Calculations on trigonal Mo<sub>2</sub>IrAl<sub>9</sub> [P312] with PET-MAD-S 1.6 (machine-learned potential) (remark: without LO-TO splitting) yield a top zone-centre optical mode of 375 1/cm.
Calculations on orthorhombic Hf<sub>2</sub>SnGeO<sub>8</sub> [Cmmm] with PBEsol yield a K<sub>0</sub> of 217 GPa.
With rVV10+U, we obtain for TiVSn2O8 [Immm] a magnetization M of 0.08 μ_B/atom.
Calculations on rhombohedral Ga<sub>3</sub>Al<sub>2</sub>P<sub>2</sub>Sb<sub>3</sub> [R3m] with MACE-MPA-0 (machine-learned potential) yield a K<sub>0</sub> of 62 GPa.
With HSE06, we obtain for rhombohedral Ca<sub>2</sub>Pd<sub>3</sub>Au [R-3m] an elastic tensor component C<sub>33</sub> of 166.2 GPa, an elastic tensor component C<sub>44</sub> of 33.38 GPa, a ν (Hill average) of 0.319, an aggregate compressional wave velocity V<sub>P</sub> of 4.153 km s⁻¹, a shear sound speed (polycrystalline) of 2.139 km s⁻¹ and a Debye temperature derived from elastic moduli of 264.2 K.
Calculations on La2Si2O7 [C2/m] with r2SCAN yield an average volume per atom of 14.7 Å^3/atom. Experimentally, La2Si2O7 (P-1) has a volume of 13.17 Å³/atom (diffraction).
With PBEsol, we obtain for orthorhombic Rb<sub>2</sub>ZnSe<sub>2</sub> [Ibam] a static ε<sub>r</sub> of 8.5.
With r2SCAN, we obtain for Ruddlesden-Popper barium orthostannate [I4/mmm] (+4.5% [100] uniaxial strain) a total energy per atom referenced to zero strain of 14.54 meV atom⁻¹ and a stress along the uniaxial loading direction (positive for tension) of 6.194 GPa.
With AM05, we obtain for cubic SrCaAgAs [F-43m] a heat of formation of -0.66 eV atom⁻¹.
With MACE-MPA-0 (machine-learned potential), we obtain for trigonal SrNiSeO<sub>6</sub> [P312] an elastic tensor component C<sub>44</sub> of 30.37 GPa, a ν (Hill average) of 0.316, an aggregate compressional wave velocity V<sub>P</sub> of 5.876 km s⁻¹, a shear sound speed (polycrystalline) of 3.048 km s⁻¹ and a Debye temperature derived from elastic moduli of 434.8 K.
With PBEsol, we obtain for η-Ti<sub>3</sub>N<sub>2</sub> (at a pressure of 10 GPa) an average volume per atom of 10.5 Å^3/atom.
With HSE06, we obtain for RbCsI2O6 [Pm] an average volume per atom of 20.3 Å^3/atom.